Computed values

HSE06 hybrid DFT run on CaRu2O6 [P-31m], (11-20) surface, 10.4 Å film finished: calculated band gap = 0.52 eV
TM run on tetragonal Ir8Nb (110) surface [I4/mmm], 11.6 Å film finished: calculated band gap = 0.00 eV
HSE06 hybrid DFT run on trigonal HfN2Ta (10-10) surface [P-3m1], 7.7 Å film finished: calculated band gap = 0.00 eV
HSE12s run on orthorhombic O5Sr2Zn3 (010) surface [Immm], 8.4 Å film finished: calculated band gap = 3.13 eV
HSE06 hybrid DFT run on orthorhombic Ir5MgSc6 (001) surface [Immm], 6.9 Å film finished: calculated band gap = 0.00 eV
rVV10+SOC run on orthorhombic CuGeO3 [Pmma], sheet, 1 layer (remark: not the ground state; doubtful) finished: calculated band gap = 0.00 eV; vs experimental value: bulk CuGeO3 (orthorhombic chain germanate, Pmma): band gap 3.5 eV (optical absorption)
r2SCAN meta-GGA run on orthorhombic B4SrTi [Cmmm] finished: calculated band gap = 0.00 eV
HSE06 hybrid DFT run on tetragonal Mo4NbW2 (100) surface [I4mm], 6.3 Å film finished: calculated band gap = 0.00 eV
HSEsol run on Li2ZrO3 [Cmmm], (100) surface, 6.3 Å film finished: calculated band gap = 3.29 eV; vs experimental value: bulk Li2ZrO3 (C2/c): smallest direct gap 5.5 eV (powder, UV-vis diffuse reflectance)
HSE06 hybrid DFT run on tetragonal GaIn2Mg5 (100) surface [I4/mmm], 6.7 Å film finished: calculated band gap = 0.00 eV
WC run on Ba2NH [P-3m1], (11-20) surface, 5.8 Å film finished: calculated band gap = 0.76 eV
vdW-DF run on tetragonal Ag4Au8LaY [P4/mmm] finished: calculated band gap = 0.00 eV
r2SCAN meta-GGA run on trigonal Al2BaGe2La [P-3m1] finished: calculated band gap = 0.00 eV
HSE06 hybrid DFT run on rhombohedral Mg8Pt6Sc (0001) surface [R-3], 10.8 Å film finished: calculated band gap = 0.00 eV
HSE06 hybrid DFT run on Ca3Ga2Ge2 [Immm], (010) surface, 11.1 Å film finished: calculated band gap = 0.00 eV
HSE06 hybrid DFT run on cubic LaPt [Fm-3m] finished: calculated band gap = 0.00 eV; vs experimental value: LaPt (Cmcm): band gap 0 eV (a metal, no gap)